Computed values

When sodium bromide in Fm-3m, No. 225 (on the lattice of AgBr) is calculated with DFT-HSE06, the calculated direct gap E_g,dir is 5.536 eV. When unstrained NaBr (NaCl structure, Fm-3m) is measured, the band gap is 7.5 eV (approximate value).
We ran HSE06@PBE on ordered Ga0.5Al1.5O3 in R3, No. 146 (+1.6% biaxial strain in the (0001) plane) and found that its calculated direct gap E_g,dir is 5.903 eV. As measured, Ga0.5Al1.5O3 (alloy, R-3c) has a band gap of 7.88 eV (film, XPS energy-loss onset).